Formula & Space group & Case & experiment & Method & Remark & Result \\
\hline
ordered Hf₀.₅Ti₁.₅C & R3̄m, #166 & - & - & r²SCAN & - & volume per atom 14.0 A^3/atom \\
AlMg₁₄LiO₁₆ & Pmmm, #47 & (010) face & - & r²SCAN & - & surface formation energy 1.06 J/m^2 \\
thallium indium disulfide-III & P6₃/mmc, #194 & - & TlInS2 (C2/c): band gap = 2.2 eV (indirect); TlInS2 (layered, C2/c): smallest direct gap = 2.58 eV (10 K, absorption and reflection spectroscopy) & HSE & - & computed smallest direct gap 1.98 eV; computed Eg (with SOC) 0.83 eV \\
NaRh4As12 & Im-3 & (310) surface & - & GGA-PBEsol & - & surface formation energy 1.11 J/m^2 \\
WZn₂O₄ & C2/c, #15 & arsenic incorporated on the oxygen sublattice & - & the study of a defect (r2SCAN, against HSE06's band edges) & - & ΔEf of the defect at midgap under optimal growth conditions for its formation 2.25 eV; defect formation energy at mid-gap on the lowest-energy site under the most favorable growth conditions 2.25 eV \\
Ti7Te & Fm-3m & - & - & r²SCAN & - & volume per atom 17.4 A^3/atom \\
fcc terbium metal & - & (110) face & - & r²SCAN & - & surface formation energy 1.10 J/m^2 \\
MgPrSi₂ & I4₁/amd, #141 & - & - & r²SCAN & - & ΔEf -0.58 eV/atom \\
Zr₃MgBa₂O₉ & P4/mmm, #123 & - & - & r2SCAN+rVV10 & - & volume per atom 14.3 A^3/atom \\
TiNi₈Pb₇I₈O₄₈ & P1, #1 & - & - & HSE & - & ΔEf -0.76 eV/atom \\
V₂Ba₃O₇ & I4/mmm, #139 & - & - & r²SCAN & the magnetic order is undecided & total magnetic moment per atom 0.17 μ_B/atom \\
Cu3SbSe4 & I-42m & (102) surface & - & PET-MAD, on structures that it relaxed and DFT didn't & on (102), O next to Cu, H to Se & dissociative adsorption barrier of gas-phase H₂O (MLIP, on MLIP-relaxed structures) 1.19 eV; activation energy for H₂O* dissociation (ML potential energies and geometries) 1.65 eV; energy of the H₂O dissociation transition state, optimised and evaluated with a machine-learned interatomic potential 1.19 eV; co-adsorption energy of neighbouring H₂O fragments from a machine-learning interatomic potential at its own optimised geometries 0.99 eV \\
Al₇Ga₁₆In₈SbO₄₈ & C2, #5 & - & - & r2SCANh & - & total magnetic moment per atom 0.00 μ_B/atom \\
CdSrGeS₄ & Ama2, #40 & - & band gap = 2.6 eV (orthorhombic) & HSE & - & computed Eg 3.40 eV \\
BiLa₅Te₄ & I4/mmm, #139 & - & - & r2SCAN+rVV10 & - & total magnetic moment per atom 0.00 μ_B/atom \\
GaGd₃O & Pnma, #62 & - & - & HSE & - & computed Eg 0.00 eV \\
VBaN₂ & P4/nmm, #129 & - & - & r²SCAN & - & computed Eg 0.24 eV \\
ScB4 & P4/mbm & - & - & r2SCAN+rVV10 & - & total magnetic moment per atom 0.00 μ_B/atom \\
Sc₆TmLa₁₇O₃₆ & P1, #1 & - & - & HSE & - & ΔEf -3.58 eV/atom \\
calcia (CaO) & - & - & - & the study of doping limits (r2SCAN, against HSE06's band edges) & - & CBM energy minus n-type Fermi-level pinning energy -0.31 eV; p-type pinning level E_pin − E_VBM -0.06 eV; doping limit (lesser of n-type and p-type) -0.31 eV \\
WScSr₂O₆ & R3̄, #148 & - & - & r2SCAN+U & - & total magnetic moment per atom 0.00 μ_B/atom \\
C14 Fe₂Hf & - & - & Fe2Hf (MgCu2 type, Fd-3m): saturation moment per atom = 0.973 μB & r²SCAN & - & largest local moment 2.56 Bohr magnetons; volume magnetization μ0M 0.98 T; abs((N_↑ − N_↓)/(N_↑ + N_↓)) at EF 15 %; energy of the lowest non-ferromagnetic order relative to the ferromagnetic state 141 meV per magnetic atom \\
WCr₇Mg₁₆N₂₄ & Pm, #6 & - & - & r²SCAN & the magnetic order is undecided & total magnetic moment per atom 0.17 μ_B/atom \\
Ir₂Ni₃ & R3̄m, #166 & - & - & r²SCAN & - & mass per unit volume 14.98 g/cm^3; formation energy with respect to competing phases 58 meV per atom; cohesive energy Ec 5.60 eV/atom; D(EF) 1.04 per eV per atom \\